Calculations on Lu$_3$NiGa$_2$Al$_3$ [P$\bar{6}$2m] with vdW-DF-cx yield a N(E) within ~0.2 eV of E$_F$ of 0.270 states/eV per atom.
With MACE-MPA-0 (machine-learned potential), we obtain for TiFe$_6$Ge$_6$ [Immm] a lowest zone-center optical phonon frequency (negative if imaginary) of 91.57 1/cm.
With r2SCAN+SOC, we obtain for AgCu$_3$Bi$_3$ [I4mm] a V/N of 21.4 A^3/atom.
With r2SCAN+rVV10, we obtain for SeOCl$_2$ [P2$_1$/m] (at 2 GPa) an optical transition energy (median) of 5.831 eV.
With rev-vdW-DF2, we obtain for Hf3PtSe8 [P1] (Cm order) a V/N of 24.2 A^3/atom.
Calculations on Ti4CN [I-4m2] with RPA@r2SCAN yield an enthalpy of formation of -0.97 eV per atom.
Calculations on Mg$_3$Al$_2$O$_6$ [R3m] with SevenNet-l3i5 (machine-learned potential) yield a Hill shear modulus of 53.59 GPa, a VRH-averaged elastic modulus E of 144.2 GPa, a C11 of 230.1 GPa, a C12 of 146.9 GPa, a C13 of 91.98 GPa and a C33 of 276.3 GPa.
With BLYP, we obtain for BaSrHfS$_4$ [Cmmm] (-0.5% biaxial strain in the (001) plane) (remark: doubtful) an electron effective mass of 0.25 m₀.
Calculations on Ta5W4Mo [P4/mmm] with HISS yield a computed bandgap energy of 0.00 eV.
Calculations on LaCoSn$_6$ [P4/mmm] with HSE yield a V/N of 26.1 A^3/atom.
Calculations on Sc2In2P3F3 [C2] with BEEF-vdW yield an electron effective mass of 0.30 m₀.
With vdW-DF-cx, we obtain for CaLaCd [I4mm] a θ$_D$^el of 203.7 K.
Calculations on double perovskite MgLa$_2$GeO$_6$ (-3% biaxial strain in the (0001) plane, other dimensions held) with DD-PBE0 yield a computed E$_g$ (direct) of 6.510 eV.
Calculations on VCrGaC [P3m1] (P3m1 order with 33% unlike pairs) with r²SCAN yield a density ρ of 6.742 g/cm³, a mean nearest-neighbour (NN) spacing of 2.143 angstrom, an a-axis lattice constant of 2.896 angstrom and a c of 25.04 angstrom.
With HSEsol, we obtain for hexagonal FeGe [P6/mmm] a magnetic moment per atom of 1.30 μB/atom. In experiments on FeGe (cubic B20, P213), the saturation moment per atom is 0.5 μB.
With DFT-LDA, we obtain for B2 CoSi a magnetic moment per atom of 0.16 μB/atom.